DFT (PBEsol) predicts that BaNd2ZnO5 (No. 140) has a formation energy from the elements of -2.8 eV/atom. HSE06 hybrid DFT gives Pd2ZrGa (Fm-3m) a unit-cell edge length a of 6.417 Å. When Pd2ZrGa (Fm-3m) is measured, a = 6.375 Å (polycrystal, powder XRD). BEEF-vdW gives Heusler Rh2MnSn (No. 225) (remark: in its own antiferromagnetic order) a magnetic moment of 0.0 μ_B/atom. In experiments on Rh2MnSn (Fm-3m), the saturation moment per atom is 0.775 μB (L21, spontaneous magnetisation at 4.2 or 5 K). DFT (PBE) predicts that BaSn5 (No. 191) has a longitudinal acoustic velocity (vL) of 2.91 km/s, a transverse sound velocity of 1.50 km/s and a T_Debye of 157 K. Experimentally, it has a Debye temperature of 182.5 K (hexagonal, AlB2-derived variant, single crystal, calorimetric, relaxation heat capacity). DFT (PBEsol) gives Mn4Nb2O9 (P-3c1) a spin magnetic moment of Mn of 3.84 μB. Experiment gives it an ordered moment of 5 μB (trigonal, for Mn, 4.2 K). PBE0, Reuss's bound, as under hydrostatic pressure gives Al2W3O12 (Pbcn) an incompressibility of 65 GPa. revPBE+D3 gives spinel CdCr2O4 (Fd-3m) (remark: without LO-TO splitting) a top zone-centre optical mode of 662 1/cm. Measurements on it find a highest zone-centre phonon of 647 cm⁻¹ (cubic spinel, single crystal, 290 K, Raman scattering). PBE0 gives phenakite (beryllium orthosilicate) (remark: of the electrons alone, at long wavelengths) a refractive index of 1.64 and a refractive index anisotropy (Δn) of 0.0156. As measured, it has a refractive index of 1.654 (phenacite, at 589 nm, single listed index) and a size of the birefringence of 0.016 (phenakite, single crystal, at 589 nm). RPBE predicts that zinc-blende GaN (F-43m) has a maximum phonon frequency at Γ with the non-analytical term correction of 676 1/cm and a LO phonon frequency at Γ of 676 1/cm. In the lab, GaN (F-43m) shows a zone-centre LO phonon of 93 meV (zincblende). optB86b-vdW predicts that Ti3SiC2 (P63/mmc) has an incompressibility of 191 GPa. When it is measured, the bulk modulus is 206 GPa (diamond-anvil cell XRD). B3LYP predicts that Ti2Ga (No. 194) has a cell volume per atom of 17 Å³/atom. In experiments on it, the volume is 16.15 Å³/atom (diffraction). PBE0 gives Ba2BiFeS5 (No. 62) a unit-cell edge length a of 12.222 Å, a unit-cell parameter b of 8.907 Å and a c-axis length of 9.029 Å. In the lab, it shows a = 12.096, b = 8.893, c = 8.824 Å (orthorhombic Pnma, powder, 300 K, synchrotron XRPD Rietveld, on the paper's own axes).